DFT results

rev-vdW-DF2 run on Sn3Ge2C9 [#160], at 1 GPa finished: volume = 11.9 Å³/atom
LDA run on Cd4As2Se [#187] finished: volume = 28.2 Å³/atom
PBEsol run on TiPtSi [#62], +3% biaxial strain in the (001) plane finished: volume = 15.1 Å³/atom
LDA run on CSi3 [#166] finished: volume = 14.6 Å³/atom
AM05 run on ordered Si0.5Ge0.5 [#187], -1.5% biaxial strain in the (10-10) plane finished: volume = 20.8 Å³/atom
MACE-MPA-0 (machine-learned potential) run on RuCo11 [Pmm2], -2% biaxial strain in the (001) plane finished: volume = 10.9 Å³/atom
PET-MAD-S 1.6+D3(BJ) (machine-learned potential) run on PbCd5S3Se3 [#8] finished: volume = 27.8 Å³/atom
vdW-DF-cx run on HfZrN [#65], +1% uniaxial strain along [010] finished: volume = 15.7 Å³/atom
PBE+D3+U run on ordered ZnSe0.5Te0.5 [#156] finished: volume = 25.2 Å³/atom
BLYP run on AlCu [#123] finished: volume = 13.9 Å³/atom; vs measured: AlCu (C2/m): volume 14.03 Å³/atom (diffraction)
PBE run on hexagonal barium bromide finished: volume = 34.9 Å³/atom; vs measured: BaBr2 (Pnma): volume 33.90 Å³/atom (diffraction)
SevenNet-l3i5 (machine-learned potential) run on NiAu [#12] finished: volume = 14.6 Å³/atom
PBEsol run on TeSO6 [#139], at 7.5 GPa finished: volume = 11.0 Å³/atom
SevenNet-l3i5 (machine-learned potential) run on Sc2PBr [Fmmm], at 3 GPa finished: volume = 20.1 Å³/atom
WC run on TiNbN2 [#74] finished: volume = 10.1 Å³/atom
PBEsol run on tetragonal calcium disilicide finished: volume = 20.0 Å³/atom; vs measured: CaSi2 (P-3m1): volume 22.25 Å³/atom (diffraction)
PBE run on ordered RuGe0.25Si0.75 [#146], -1.5% uniaxial strain along [0001] finished: volume = 13.5 Å³/atom
PBEsol run on CaLuScTe2Se2 [P2/m] finished: volume = 28.2 Å³/atom
PBEsol run on MoAlB MAB phase finished: volume = 11.5 Å³/atom; vs measured: volume 11.61 Å³/atom (diffraction)
PBEsol run on In3GaAl2Sb6 [#8] finished: volume = 31.8 Å³/atom
GFN1-xTB (tight binding) run on InAl2BP4 [#160] finished: volume = 20.3 Å³/atom
PBEsol run on ordered Mg0.75Zn0.25Se [#221] finished: volume = 19.8 Å³/atom
SevenNet-l3i5 (machine-learned potential) run on cubic perovskite cesium tin fluoride finished: volume = 21.9 Å³/atom; vs measured: CsSnF3 (P21/c): volume 22.72 Å³/atom (296 K, diffraction)
r²SCAN+rVV10 run on ordered W0.5Mo0.5S2 [#51], at 3 GPa finished: volume = 17.2 Å³/atom
rev-vdW-DF2 run on HgF [I4/mmm] finished: volume = 18.9 Å³/atom; vs measured: volume 18.25 Å³/atom (diffraction)
PBEsol run on Sr3ReH7 [P63/mmc] finished: volume = 15.0 Å³/atom
AM05 run on CoNiAl2 [P4/mmm] finished: volume = 11.5 Å³/atom
PET-OMat-S (machine-learned potential) run on MnCo [#221], +3% biaxial strain in the (111) plane finished: volume = 12.1 Å³/atom
r2SCAN run on beta-cesium chloride, at 4 GPa finished: volume = 36.0 Å³/atom; vs measured: CsCl (Fm-3m) at ambient pressure: volume 43.24 Å³/atom (diffraction)
PET-OMat-S (machine-learned potential) run on CoNiO2 [R-3m] finished: volume = 9.7 Å³/atom
SevenNet-l3i5 (machine-learned potential) run on Mn2HfTiO6 [R3], +1% biaxial strain in the (0001) plane finished: volume = 11.8 Å³/atom
PBE run on TiSnS2Se2 [#8], -3.6% uniaxial strain along [100] finished: volume = 23.9 Å³/atom